We ran GW (G0W0@PBEsol) on monoclinic NbS$_{2}$Cl$_{2}$ [C2/m] and found that its computed min. direct gap is 2.457 eV.

When rhombohedral Ni$_{3}$S$_{2}$ (nickel subsulfide) [R32] is calculated with revTPSS, the computed bandgap is 0.00 eV. In experiments on it, the band gap is 0 eV (a metal, no gap).

When rhombohedral InAlO$_{3}$ [R32] is calculated with PBE, the G$_{Hill}$ is 83.67 GPa, the Young's modulus (Voigt–Reuss–Hill average) is 218.3 GPa, the elastic modulus C$_{11}$ is 330.0 GPa, the elastic modulus C$_{12}$ is 157.4 GPa and the elastic modulus C$_{13}$ is 108.2 GPa.

When hcp copper is calculated with PBEsol, the cell volume per atom is 11.5 A^3/atom. When Cu (Fm-3m) is measured, the volume is 11.83 Å³/atom (diffraction).

When cubic ordered Ga$_{0.25}$Al$_{0.75}$N [P$\bar{4}$3m] (+1.6% biaxial strain in the (001) plane) is calculated with PBE, the m$_{h}$* (harmonic average over directions) is 0.611 m0.

We ran GW (G0W0@PBE) on GaAs (gallium arsenide) and found that its computed min. direct gap is 0.600 eV. Experiment gives it a band gap of 1.42 eV (sphalerite, 298 K).

We ran r²SCAN on orthorhombic Rb$_{2}$CdCoF$_{6}$ [Cmmm] and found that its maximum site-projected spin moment is 2.760 Bohr magnetons.

When tetragonal ordered AlAs$_{0.5}$Sb$_{0.5}$ [P$\bar{4}$m2] is calculated with PBE+D3, the m$_{h}$* (harmonic average over directions) is 0.195 m0.

We ran PBEsol on a freestanding sheet of WPI (on the lattice of WPBr) (remark: without LO-TO splitting) and found that its top zone-centre optical mode is 312 cm^-1.

When orthorhombic TaRuO$_{4}$ [Pmn2$_{1}$] is calculated with SevenNet-0 (machine-learned potential), the cell volume per atom is 11.5 A^3/atom.

When SrCaTi2O6 [I-42m] (-3.6% biaxial strain in the (001) plane, other dimensions held) is calculated with r²SCAN, the lowest optical phonon frequency at Γ (imaginary shown as negative) is 79.47 cm^-1, the average high-frequency dielectric constant is 5.601, the zero-frequency electronic refractive index (directional average) is 2.367 and the birefringence Δn (n$_{e}$ − n$_{o}$) is -0.019.

We ran CHGNet 0.3.0 (machine-learned potential) on monoclinic ordered NiGe$_{0.5}$Si$_{0.5}$ [P2$_{1}$/m] (+2.4% uniaxial strain along [100]) and found that its cell volume per atom is 12.9 A^3/atom.

When trigonal ZrSSe [P3m1] is calculated with LDA, the cell volume per atom is 22.3 A^3/atom.

We ran PBEsol on Hf2ZrTiN4 [R3m] (+1.5% uniaxial strain along [11-20]) and found that its computed bandgap is 0.00 eV.

We ran PET-OMAD-S+D3(BJ) (machine-learned potential) on kesterite-type CZTS (+1.5% uniaxial strain along [100]) and found that its cell volume per atom is 18.8 A^3/atom. Experimentally, unstrained Cu2ZnSnS4 (I-4) has a volume of 20.02 Å³/atom (293 K, diffraction).

When demicheleite-(Cl) (bismuth sulfochloride) [Pnma] (+1% biaxial strain in the (001) plane) is calculated with r²SCAN, the electron effective mass is 0.73 m0.